YZr₂Au (space group P4mm), in the YZr₂Ni lattice
functional: PBEsol
bulk resistivity × MFP, basal plane: 11.26 10⁻¹⁶ Ω m²
ρλ figure of merit for c-axis transport: 15.02 10⁻¹⁶ Ω m²

PtAu₃ (space group Pmm2)
functional: HSE12s
density of electronic states g(E) within roughly 0.2 eV on either side of the Fermi level: 0.296 states/eV per atom
Fermi-surface average of vF: 9.849 10⁵ m/s

ordered CaGe₀.₅Si₀.₅N₂ (space group I4̄)
functional: HSE06
theoretical energy band gap: 5.01 eV

Al₂GaB₆ (space group R3̄m)
functional: HSE06
density of electronic states g(E) within roughly 0.4 eV on either side of the Fermi level: 0.112 states/eV per atom
G_VRH: 106.6 GPa
Young's modulus E in the Hill approximation: 267.6 GPa
frequency of the highest optical mode at Γ in the computed cell: 976.4 cm⁻¹
ΔE_mix vs. P6/mmm AlB₂ and P6/mmm GaB₂: 14.65 meV per atom
Poisson's ratio (Hill): 0.255

Ba4BiTe2Br (space group I4/mmm), on the lattice of Sr4BiTe2Br
functional: HSEsol
theoretical energy band gap: 0.38 eV

PbTe (space group P63/mmc)
functional: LDA
remark: without LO-TO splitting
maximum zone-center phonon frequency (no LO-TO splitting): 111 cm⁻¹
experiment: PbTe (Fm-3m): highest zone-centre phonon 31.7 cm⁻¹ (a transverse optical mode, at 300 K)

chalcopyrite MgSiAs2 (space group I-42d), -3% biaxial strain in the (110) plane, other dimensions held
functional: HSE06
theoretical energy band gap: 1.63 eV
experiment: unstrained MgSiAs2 (I-42d): band gap 1.83 eV

SrCaPtCu (space group F-43m), on the lattice of SrCaPtAu
functional: BLYP
theoretical energy band gap: 0.00 eV

LaScIn₄ (space group P6/mmm)
functional: r2SCAN
resistivity ρ at 300 K: 62.9 uOhm cm

Al₂B₃As₃Sb₂ (space group Imm2), P = 8 GPa
functional: r2SCAN+D4
remark: doubtful: the result may owe much to the strain of another method's geometry
density of electronic states g(E) within roughly 0.2 eV on either side of the Fermi level: 0.167 states/eV per atom

Ar (space group Pm-3n)
functional: HSE06+D3
theoretical energy band gap: 9.96 eV
experiment: Ar (solid, Fm-3m): band gap 13.85 eV (exciton series limit, solidified gas, electron energy loss)

ordered Si₀.₅Sn₀.₅ (space group I2₁3)
functional: HSE06
density of electronic states g(E) within roughly 0.4 eV on either side of the Fermi level: 0.252 states/eV per atom

Ca6CuAu2Bi3 (space group Immm)
functional: r2SCAN
average nearest-neighbor distance around Cu (CN = 8): 3.281 Å

barium titanium selenide (BaTiSe₃) (space group P4mm)
functional: PBEsol
density of electronic states g(E) within roughly 0.2 eV on either side of the Fermi level: 0.281 states/eV per atom

Ti₂ZnNi₃Al₂ (space group P4̄m2)
functional: r2SCAN+rVV10
enthalpy of formation: -0.55 eV atom⁻¹

scheelite-type CaMoO4 (space group I41/a), -1.5% uniaxial strain along [110]
functional: PET-OMAD-S (machine-learned potential)
volume: 12.7 Å³/atom
experiment: unstrained CaMoO4 (I41/a): volume 12.98 Å³/atom (diffraction)